Simulation summary

orthorhombic perovskite TbFeO3; HSEsol; mean atomic volume 11.0 Å^3/atom; vs experiment: volume 11.39 Å³/atom (diffraction)
monoclinic K2CuIn3Se6 (C2/c); PBE+D3; calculated minimum direct band gap 0.76 eV
chalcopyrite CuGaS2 (I-42d); rVV10; enthalpy of formation -0.61 eV atom⁻¹
orthorhombic LaNi12B6 (Cmc2_1); r²SCAN+D3; magnetization M 0.00 μB/atom
orthorhombic LiEuPSe4 (Ama2); PBE (remark: in its own antiferromagnetic order); magnetization M 0.00 μB/atom
tugarinovite (MoO2); PBE+U; local spin moment on Mo 1.28 Bohr magnetons
rock-salt LaTe; vdW-DF2; enthalpy of formation -1.56 eV atom⁻¹; vs experiment: formation enthalpy -279.2 kJ/mol (298 K, Knudsen effusion mass spectrometry)
A15 Cr3Ir; r²SCAN+rVV10, corrected for spin-orbit coupling; enthalpy of formation -0.04 eV atom⁻¹
alpha-SnS (Pnma); HSE06; calculated band-gap energy 1.33 eV; vs experiment: band gap 1.08 eV (300 K, optical absorption)
Ba2GaSe4 (P21/c); PBE; cell parameter a 13.361 Å; b-axis lattice constant 6.518 Å; lattice constant c 21.007 Å; angle β between lattice vectors a and c 104.31 deg; vs experiment: a = 13.239, b = 6.431, c = 20.643 Å (single crystal, single-crystal X-ray diffraction, on the paper's own axes)
Ti3GeC2 MAX phase; vdW-DF-cx; effective isotropic shear modulus μ 138 GPa; aggregate Young's modulus 332 GPa; Poisson's ratio of a randomly oriented polycrystal 0.206; elastic constant C11 374 GPa; elastic constant C12 97.8 GPa; elastic constant C13 102 GPa; vs experiment: shear modulus 142 GPa (300 K, ultrasonic pulse echo), Young's modulus 340 GPa, Poisson's ratio 0.196 (polycrystal, 298 K, resonant ultrasound spectroscopy)
orthorhombic Cs2SO4 (Pnma); r2SCAN; highest zone-center phonon frequency with LO-TO splitting 1138 1/cm
α-Li2IrO3; LAK (remark: without LO-TO splitting); top zone-centre optical mode 607 1/cm; vs experiment: highest zone-centre phonon 640 cm⁻¹ (powder, micro-Raman)
bcc K; revPBE; longitudinal sound velocity 2.39 km/s; transverse speed of sound 1.18 km/s; Debye temperature (ΘD) 85.0 K; vs experiment: longitudinal speed of sound 2.597 km/s, transverse speed of sound 1230 m/s, or 1.23 km/s (bcc), Debye temperature 91 K (calorimetric, limit T to 0 K)
rhombohedral TiF3 (R-3c); r2SCAN; local spin moment on Ti 0.72 Bohr magnetons
Heusler Ni2HfSn; revPBE; longitudinal sound velocity 4.36 km/s; transverse speed of sound 2.05 km/s; Debye temperature (ΘD) 268 K; vs experiment: Debye temperature 280 K (Heusler)